Simulation summary

compound	symmetry	system	theory	result	experiment
PbZrO3	Amm2	-	r²SCAN	median energy of the optical transitions 6.827 eV	-
FeNiPt6	I4/mmm	-	LDA	density of states within about 0.2 eV of the Fermi level 1.051 states/eV per atom; spin polarisation near the Fermi level -10.57 %; largest spin moment on one atom 3.154 μB	-
TiCo<sub>4</sub>Ge<sub>3</sub>	No. 139	-	PET-OMat-S (machine-learned potential)	shear modulus (Hill average) 38.88 GPa; Young's modulus (Hill average) 107.8 GPa; elastic constant C11 225.8 GPa; elastic constant C12 101.3 GPa; elastic constant C13 144.9 GPa; elastic constant C33 186.3 GPa	-
ZrTaBSn	No. 156	-	PET-MAD-S 1.6 (machine-learned potential)	bulk modulus 121 GPa	-
SiSb	No. 160	-	rVV10	density of states within about 0.2 eV of the Fermi level 0.034 states/eV per atom; shear modulus (Hill average) 19.88 GPa; Young's modulus (Hill average) 49.25 GPa; elastic constant C11 96.48 GPa; elastic constant C12 25.98 GPa; elastic constant C13 14.41 GPa	-
La<sub>2</sub>Ni<sub>2</sub>In	No. 127	+2.4% biaxial strain in the (100) plane	r²SCAN	lattice constant c 3.961 Å; density 7.380 g/cm³; mean distance to the nearest neighbour 2.773 Å; shortest distance from La to its first shell of neighbours 2.976 Å; longest distance from La to its first shell of neighbours 3.047 Å; strain normal to the (100) plane -2.721 %	unstrained La2Ni2In (tetragonal Mo2FeB2 type, P4/mbm): a = 7.645, c = 3.891 Å (single crystal, powder XRD)
TaNbN<sub>2</sub>	No. 44	-2% biaxial strain in the (001) plane	vdW-DF2	electron effective mass 0.47 m_e	-
ZrMnPd6	P4/mmm	-	r²SCAN	density of states within about 0.2 eV of the Fermi level 0.614 states/eV per atom; spin polarisation near the Fermi level -3.07 %; largest spin moment on one atom 4.336 μB; orbital moment of the most magnetic element 0.006 μB	-
AgCa2GaS4	Pmn21	-	GGA-PBEsol	volume 25 Å³/atom	-
InGaPSb	No. 115	-	mBEEF	formation energy -0.2 eV/atom	-
AuRh<sub>7</sub>	No. 225	-	HSE	formation energy 0.1 eV/atom	-
W<sub>3</sub>MoMn<sub>8</sub>	No. 156	-	WC	density of states within about 0.4 eV of the Fermi level 1.275 states/eV per atom	-
BaTiSe3	P3m1	-	SevenNet-l3i5 (machine-learned potential)	lowest optical phonon at the zone centre (negative if imaginary) 67.35 cm⁻¹	-
ScNi2Ga7	I4/mmm	-	vdW-DF3-opt1	density of states within about 0.2 eV of the Fermi level 0.288 states/eV per atom	-
MgCd<sub>4</sub>Zn<sub>3</sub>S<sub>8</sub>	No. 156	-	DD-r2SCANH	computed band gap 2.8 eV	-
TaCo<sub>3</sub>	No. 166	-	LDA	density of states within about 0.4 eV of the Fermi level 1.156 states/eV per atom	-